Calculated properties

Sb$_2$RuFeO$_6$ [R3] was studied in DFT-PBE (remark: doubtful), where its spin polarisation near the Fermi level equals 33.70 %.
Within DFT-PBEsol, cubic perovskite barium ruthenium trioxide [Pm$\bar{3}$m] (+1% strain applied along the [111] axis) is found to have a spin polarisation near the Fermi level of 3.53 %, an elastic strain energy of 1.007 meV atom⁻¹ and a σ (uniaxial, tension positive) of 2.312 GPa.
SrCaRu2O6 [I-42m] (-2.4% biaxial strain in the (001) plane) was studied in DFT (r2SCAN), where its spin polarisation near the Fermi level equals -92.52 %, its largest local spin magnetic moment μ$_{spin}$ equals 1.426 Bohr magnetons, its elastic strain energy equals 15.01 meV atom⁻¹ and its avg. in-plane stress (+ = tension) equals -8.280 GPa.
GaVO$_2$Se$_2$ [P$\bar{6}$m2] was studied in DFT (LDA), where its spin polarisation near the Fermi level equals -31.49 % and its largest local spin magnetic moment μ$_{spin}$ equals 0.431 Bohr magnetons.
Sr$_2$ZrRuO$_6$ [P4/mmm] was studied in AM05 (remark: not the ground state), where its spin polarisation near the Fermi level equals 12.21 %.
Within DFT-PBE, MnNi2Si [Fm-3m] is found to have a spin polarisation near the Fermi level of -27.72 % and a largest local spin magnetic moment μ$_{spin}$ of 3.154 Bohr magnetons.
Within DFT-PBEsol, BaCoSO [Cmcm] (+2.25% uniaxial strain along [010]) (remark: doubtful) is found to have a spin polarisation near the Fermi level of -49.27 %.
Within DFT-PBE, Ba$_2$VRuO$_6$ [P4/mmm] (strained +1.2% in shear between [100] and [001]) (remark: doubtful) is found to have a spin polarisation near the Fermi level of -3.85 %.
Within DFT-PBE, FeO [F-43m] (on the lattice of FeN) (remark: doubtful) is found to have a spin polarisation near the Fermi level of -45.51 %.
Pb$_2$FeNbO$_6$ [P4/mmm] (biaxially strained by +1.2% in the (001) plane) was studied in DFT-PBE (remark: not the ground state), where its spin polarisation near the Fermi level equals -43.01 %, its largest local spin magnetic moment μ$_{spin}$ equals 3.486 Bohr magnetons, its elastic strain energy equals 2.922 meV atom⁻¹ and its avg. in-plane stress (+ = tension) equals 3.110 GPa. Measurements on unstrained PbFe0.5Nb0.5O3 (alloy, rhombohedral perovskite, R3) find an ordered moment of 0.8 μB (polycrystal, for Fe, 77 K, neutron diffraction).
Within DFT-PBE, Cr$_2$PAs [Pmn2$_1$] (+2% strain applied along the [010] axis) is found to have a spin polarisation near the Fermi level of 36.71 %, a largest local spin magnetic moment μ$_{spin}$ of 0.964 Bohr magnetons and a σ (uniaxial, tension positive) of 3.325 GPa.
Within DFT-PBEsol, Mn$_2$PAs [Pmn2$_1$] (biaxially strained by -1.5% in the (001) plane) is found to have a spin polarisation near the Fermi level of -48.73 %, a largest local spin magnetic moment μ$_{spin}$ of 1.459 Bohr magnetons, an elastic strain energy of 5.520 meV atom⁻¹ and an avg. in-plane stress (+ = tension) of -4.827 GPa.
Rb$_2$CrF$_6$ [Fm$\bar{3}$m] (biaxially strained by +1% in the (001) plane) was studied in DFT-PBE, where its spin polarisation near the Fermi level equals 100 %, its largest local spin magnetic moment μ$_{spin}$ equals 1.877 Bohr magnetons, its elastic strain energy equals 0.400 meV atom⁻¹ and its avg. in-plane stress (+ = tension) equals 0.316 GPa.
the strontium ruthenium tin oxide Sr2RuSnO6 [P4/mmm] (under 4 GPa) was studied in DFT-PBE (remark: not the ground state; doubtful), where its spin polarisation near the Fermi level equals -14.90 % and its largest local spin magnetic moment μ$_{spin}$ equals 1.241 Bohr magnetons.
Fe3CoPtNi [P3m1] (-0.75% biaxial strain in the (0001) plane) was studied in DFT (LDA) (remark: doubtful), where its spin polarisation near the Fermi level equals 19.98 %.
chromium ditelluride [Pa$\bar{3}$] was studied in DFT (LDA) (remark: doubtful: differences from other cells or methods may come from unequal k-meshes, smearings or other settings), where its spin polarisation near the Fermi level equals -19.49 %.
Within DFT-PBE, HfVO$_4$ [I$\bar{4}$m2] (biaxially strained by -1% in the (001) plane) is found to have a spin polarisation near the Fermi level of 98.69 %, a largest local spin magnetic moment μ$_{spin}$ of 1.030 Bohr magnetons, an elastic strain energy of 2.308 meV atom⁻¹ and an avg. in-plane stress (+ = tension) of -2.767 GPa.
Within DFT-PBEsol, Co$_2$CuAg [P3m1] (remark: doubtful) is found to have a spin polarisation near the Fermi level of -46.72 %.
LaPrZn6Si4 [P6/mmm] (-2.4% biaxial strain in the (0001) plane) was studied in DFT-PBEsol, where its spin polarisation near the Fermi level equals 47.44 %, its largest local spin magnetic moment μ$_{spin}$ equals 2.053 Bohr magnetons and its avg. in-plane stress (+ = tension) equals -2.979 GPa.
HfTi$_2$VSe$_8$ [P2/m] was studied in DFT-PBE, where its spin polarisation near the Fermi level equals 43.96 % and its largest local spin magnetic moment μ$_{spin}$ equals 1.544 Bohr magnetons.
Within DFT-PBE, AgAuCo$_2$In$_8$ [P422] is found to have a spin polarisation near the Fermi level of -18.45 % and a largest local spin magnetic moment μ$_{spin}$ of 0.472 Bohr magnetons.
A free-standing 2D crystal of CuSn$_3$O$_4$ (uniaxially strained in-plane by +3%, normal to a shortest lattice vector) was studied in DFT-PBEsol, where its spin polarisation near the Fermi level equals 10.35 %, its largest local spin magnetic moment μ$_{spin}$ equals 0.288 Bohr magnetons, its elastic strain energy equals 6.881 meV atom⁻¹ and its uniaxial stress (tension positive) equals 2.128 N/m.
Within DFT-PBEsol, Ba$_2$CuWO$_6$ [Fm$\bar{3}$m] (strained +3.6% in shear between [110] and [001]) is found to have a spin polarisation near the Fermi level of -86.08 % and a shearing stress of 2.913 GPa.
Ba2CoWO6 [Fm-3m] (+1.5% biaxial strain in the (001) plane) was studied in r²SCAN+rVV10, where its spin polarisation near the Fermi level equals -100 % and its largest local spin magnetic moment μ$_{spin}$ equals 2.704 Bohr magnetons. Experiment gives unstrained Ba2CoWO6 (cubic double perovskite, rock-salt ordered, Fm-3m) an ordered moment of 2 μB (powder, for Co, 2 K, neutron diffraction).